DFT results

orthorhombic BaScGeSi (Amm2, no. 38), (010) surface plane, 4.3 Å thick; DFT-PBE; electron work function 3.14 eV
L11 NiCu, (10-10) surface plane, 3.5 Å thick; DFT (LDA); surface energy per unit area 2.53 J m⁻²
W3MoS8 (P-6m2), Bi substituting for S (site 1 of 4), 1 in 24; DFT (r2SCAN); maximum local spin moment 0.172 μB
NbSiC2 (R3m), neutral Nb vacancy, 28-atom cell, from the pure elements; AM05 (remark: doubtful: it includes the strain energy of another functional's geometry); defect formation enthalpy ΔH_f 3.59 eV
tetragonal NbSiAs (P4/nmm, no. 129); DFT (LDA); calculated band gap 0.00 eV; vs experiment: band gap 0 eV (PbFCl type, a metal, no gap)
cubic Ni4TiSiO8 (F-43m, no. 216), Bi on the Ni site (Bi_Ni), on 1 of 8 sublattice sites; optB86b-vdW+U; net spin magnetization integrated over the cell 13 μB; maximum local spin moment 1.795 μB
hR6-calcium disilicide; PW91; calculated band gap 0.00 eV; vs experiment: band gap 0 eV (6-layer polytype, metallic, no gap)
post-perovskite calcium iridate, neutral O monovacancy (V_O) (5-fold site), simulation box of 30 atoms; DFT (LDA); density of states within about 0.4 eV of the Fermi energy 0.507 states/eV per atom
hcp Ni (P63/mmc), (10-10) surface, 10.6 Å film; vdW-DF-cx; density of states within about 0.2 eV of the Fermi energy 1.890 states/eV per atom; DOS spin polarization near E_F -82.51 %; maximum local spin moment 0.693 μB
triclinic SiSn (P1, no. 1), B on the Si site (B_Si) (site 4 of 4), on 1 of 16 sublattice sites; DFT (r2SCAN); substitution energy 0.95 eV
monoclinic RuIr5 (C2/m, no. 12), (100) surface plane, 8.8 Å thick; DFT (LDA); density of states within about 0.2 eV of the Fermi energy 0.845 states/eV per atom
tetragonal RuCuAl4 (I422, no. 97); DFT-PBE (remark: doubtful: it includes the strain energy of another functional's geometry); enthalpy of formation -0.31 eV per atom